ZrTiSiGe [Pmmm], uniaxially strained by +2% along [001]
functional: PBE
density of states within about 0.2 eV of the Fermi level: 0.527 states/eV per atom
mean Fermi velocity: 3.489 10⁵ m/s
energy relative to the unstrained cell: 1.460 meV/atom
uniaxial stress, positive in tension: 1.325 GPa

AlN [F-43m], +2.4% uniaxial strain along [111]
functional: PW91
volume: 10.9 Å³ per atom
measured: unstrained AlN (P63mc): volume = 10.43 Å³/atom (diffraction)

Ge2Bi2Te5 [Cm]
functional: PBEsol
shortest distance from Te to its first shell of neighbours: 2.743 Å
longest distance from Te to its first shell of neighbours: 3.253 Å

Al₃BN₄ [Pm]
functional: LAK
mean electron mass: 0.39 electron masses